Task: estimate the r²SCAN result for YZr2Bi (Cmcm, orthorhombic).
Answer: calculated energy band gap 0.00 eV

Q: What does r²SCAN give for ThScSn (P63/mmc, hexagonal)?
A: The formation energy from the elements is -0.59 eV atom⁻¹.

Q: What does r²SCAN give for the Sr3MoN4(100) surface (C2/c, monoclinic)?
A: The specific surface energy is 0.95 J m-2.

Task: estimate the r²SCAN+rVV10, for the best-conducting or the mean polarisation result for Sc2O (I41/amd, tetragonal) (remark: above a zero of ε1 at 1.83 eV that is too damped to count).
Answer: first plasmon energy E_p (best-conducting or mean polarisation) 7.54 eV

Q: What does r²SCAN give for AgGaTeSe (Cc, monoclinic)?
A: The formation energy from the elements is -0.43 eV atom⁻¹.

Q: What does r²SCAN give for Cs5Bi2 (Ibam)?
A: The cell volume per atom is 56.5 Å3/atom.

Q: What does AMSET without the carriers' screening of phonons (r²SCAN's bands fitted to HSE06's, with spin-orbit coupling) give for CuVO4 (Imma, orthorhombic)?
A: The ratio of POP to total scattering rate for electrons in the pristine crystal at T = 600 K is 89 %, the thermoelectric power factor (PF) anisotropy ratio, best/worst axis, with electron doping optimised for the best axis (AMSET, T = 600 K) is 81.1, the (S²σ)_max along the best-performing axis (n-type, T = 600 K, AMSET) is 8.0 μW/(cm K²), the σ (AMSET, n_e = 10¹⁹ cm⁻³, T = 600 K) is 1 S/cm and the AMSET carrier mobility at an n-type doping level of 10¹⁹ cm⁻³ and T = 600 K is 1 cm²/Vs.

Q: What does r²SCAN+rVV10 give for the ordered ZnTe0.25Se0.75(11-20) surface (R3m, rhombohedral)?
A: The ionization potential is 5.61 eV.

Q: What does r²SCAN+U with the gap of HSE06, with independent particles give for TaV3O6 (R3)?
A: The 193 nm k value of the film is 0.81 and the index of refraction of the film at 193 nm is 2.48.

Task: estimate the r²SCAN result for ilmenite-type NaNbO3 (R-3, rhombohedral).
Answer: cell volume per atom 12.8 Å3/atom
In the lab, it shows a volume of 12.83 Å³/atom (diffraction).

Q: What does HSE06 give for Ba5OS4 (R-3m, rhombohedral)?
A: The calculated energy band gap is 3.08 eV.

Task: estimate the Boltzmann equation in r²SCAN, with Zr's mass set to 178.5 result for Zr3SiO8 (P-43m, cubic) (temperature: 300, mass of: Zr, mass: 178.5).
Answer: relative coherence contribution to the lattice thermal conductivity at 300 K (BTE, r2SCAN, one element's mass changed) 5.44 %, Γ_4ph/Γ_total of heat-carrying phonons at 300 K (r2SCAN, BTE, mass of one element changed) 8.2 %, Λ_50 at 300 K (phonon BTE, r2SCAN, mass of one element changed) 31.6 nm, κ_L along a at 300 K (BTE, r2SCAN, one element's mass modified) 7.23 W/m·K, b-direction κ_ph at 300 K from the Peierls–Boltzmann equation at the r²SCAN level, with one element assigned a different atomic mass 7.23 W/m·K and r²SCAN Boltzmann transport lattice thermal conductivity κ_lat along c at 300 K with an artificial mass for one element 7.23 W/m·K

Task: estimate the r²SCAN result for Hf5CuPb3 (P63/mcm, hexagonal).
Answer: shear modulus μ 64 GPa and Young's modulus of elasticity 162 GPa

Task: estimate the r²SCAN result for Mg2ZrCu (I4/mmm, tetragonal).
Answer: shear modulus μ 40 GPa and Young's modulus of elasticity 101 GPa

Task: estimate the r²SCAN result for IrN2 (P21/c).
Answer: electronic contribution to the dielectric constant from r2SCAN 16.40

Q: What does strained cells' stresses (r²SCAN+rVV10) give for InGaAsP (R3m, rhombohedral)?
A: The longitudinal elastic constant c_l (input to AMSET) is 122 GPa.

Task: estimate the r²SCAN result for Ag3Au5 (Cmmm, orthorhombic).
Answer: magnetic moment per atom 0.00 μ_B/atom

Task: estimate the r²SCAN+rVV10 result for the (20-23) surface of AlSb (P63/mmc).
Answer: WF 4.78 eV
In experiments on AlSb (zincblende, F-43m), the work function is 4.86 eV.

Task: estimate the r²SCAN+U+rVV10 with independent particles and r²SCAN+U+rVV10's gap, where absorption reaches 1 per μm result for Rb3Mo2Br9 (P63/mmc, hexagonal) (remark: 0.31 eV above the gap).
Answer: photon energy at which the absorption coefficient reaches 1 μm⁻¹ 3.32 eV

Q: What does HSE06 give for NaGaSi2O6 (C2/c, monoclinic)?
A: The magnetic moment per atom is 0.00 μ_B/atom.

Task: estimate the r²SCAN result for Cs2HfTe3 (Cmcm, orthorhombic).
Answer: formation energy from the elements -1.25 eV atom⁻¹

Task: estimate the r²SCAN result for ordered VW0.5Mo0.5 (F-43m, cubic).
Answer: bulk modulus B_0 245 GPa

Task: estimate the r²SCAN+rVV10 with the gap of HSE06, with independent particles result for AgIn2AsTe2 (I-4m2, tetragonal).
Answer: 365 nm k value of the film 1.23 and index of refraction of the film at 365 nm 3.14

Q: What does r²SCAN give for the (0001) surface of CdSb2O6 (P-31m)?
A: The specific surface energy is 0.74 J m-2.

Task: estimate the r²SCAN result for the SrNiGe2(111) surface (Cmcm, orthorhombic) (treated as non-magnetic).
Answer: specific surface energy 0.91 J m-2

Q: What does r²SCAN+rVV10 give for the AgCu2AsTe4(102) surface (I-42m, tetragonal)?
A: The WF is 5.27 eV.

Q: What does r²SCAN+rVV10 give for Ba2Ge2Te5 (Pna21, orthorhombic)?
A: The ρ is 5.69 g cm⁻³, the ΔE vs. competing phases is -30 meV per atom and the cohesive energy per atom is 3.82 eV atom⁻¹.
Measurements on it find a density of 5.746 g/cm³ (orthorhombic, X-ray density).

Task: estimate the r²SCAN+rVV10 result for Li2GaBS4 (I-4, tetragonal).
Answer: formation energy from the elements -1.05 eV atom⁻¹

Q: What does r²SCAN give for Hf3AlB8 (P6/mmm, hexagonal)?
A: The shear modulus μ is 167 GPa and the Young's modulus of elasticity is 405 GPa.

Q: What does r²SCAN give for CaPrSi3 (Cmcm) (remark: 4f moments left out)?
A: The magnetic moment per atom is 0.00 μ_B/atom.

Task: estimate the r²SCAN+rVV10 result for the Sc3SbTe2(103) surface (Immm, orthorhombic).
Answer: specific surface energy 0.59 J m-2

Task: estimate the Meep, on r²SCAN result for In3Te2 (R-3m, rhombohedral).
Answer: polarization extinction ratio (PER) of the wire grid at 248 nm 16.5 dB and wire-grid polarizer transmittance at 248 nm 43 %